Crystal, Symmetry, Theory, Remark, Energy of formation [eV/atom], observed
V2Ru, I4/mmm, rMS-RPBEl, -, -0.37, -
Ga3AlSe3S, P3m1, rev-vdW-DF2, -, -0.64, -
In2AlSb3, Cmcm, GGA-PBEsol, -, 0.01, -
Mg4RuAg3, P4/mmm, BEEF-vdW, -, -0.13, -
Ta2Co2AlP, I-42d, r²SCAN, -, -0.53, -
YRhH6, R-3m, MS2, doubtful: it includes the strain energy of another functional's geometry, -0.43, -
NbNi3, Pmmn, SevenNet-l3i5 (machine-learned potential), -, -0.31, "formation enthalpy -130 kJ/mol (give or take 0.049, by calorimetry)"
MnRhNiZn, Pmmm, HSE, doubtful: it includes the strain energy of another functional's geometry, -0.43, -
C12H14N4O6Hg, P-1, r²SCAN, doubtful: it includes the strain energy of another functional's geometry, -0.38, -
Hf7Co6, R-3m, GAM, -, -0.09, -
Sc2Ir11AuIn2, I4/mmm, PET-OMat-S (machine-learned potential), -, -0.22, -
rocksaline MgWN2, -, MACE-MPA-0 (machine-learned potential), -, -0.75, -
TiRuRhAl, F-43m, GGA-PBEsol, -, -0.96, -
Ti3Br2Cl4, P3m1, LDA, doubtful: it includes the strain energy of another functional's geometry, -1.86, -
Fe5Ge, P4/mmm, GGA-PBEsol, doubtful: it relaxed to a cell whose proportions differ from the given one's by over 8%, -0.03, -
C6H5ClN2, P-1, LDA, -, -0.14, -
HfTaMo2Ge2, P4mm, GGA-PBEsol, -, -0.34, -
CuClI, P21/m, rev-vdW-DF2, -, -0.48, -
stannite Cu2CdSiTe4, I-42m, HSE, -, -0.31, -
Mn3Pt, Pm-3n, r²SCAN, not the ground state, -0.22, -
CClF3, Cmc21, LDA, doubtful: it includes the strain energy of another functional's geometry, -1.61, -
Sc3Ir2Cd3, P-62m, MS-B86bl, -, -0.55, -
UCoGe, P63/mmc, HSE, doubtful: it includes the strain energy of another functional's geometry, -0.40, -
Pd4CuAgSn2, P4/nmm, r²SCAN, -, -0.38, -
TaNbCN, C2, GGA-PBEsol, -, -0.95, -
Sb2S2Se, Immm, revTPSS, doubtful: it includes the strain energy of another functional's geometry, -0.20, -
Ti2HfTaC2N2, C2/m, r²SCAN, -, -1.39, -
IrCo3Ni, Imm2, GGA-PBEsol, -, 0.04, -
PuGe3, Pm-3m, GGA-PBEsol, not the ground state, -0.54, -
Mg5SeTe4, I-4, PBEsol+D3, -, -0.88, -
Co2SSe, I-42d, PET-OMat-S (machine-learned potential), -, -0.22, -
KNp2Se6, Immm, SevenNet-l3i5 (machine-learned potential), -, -1.02, -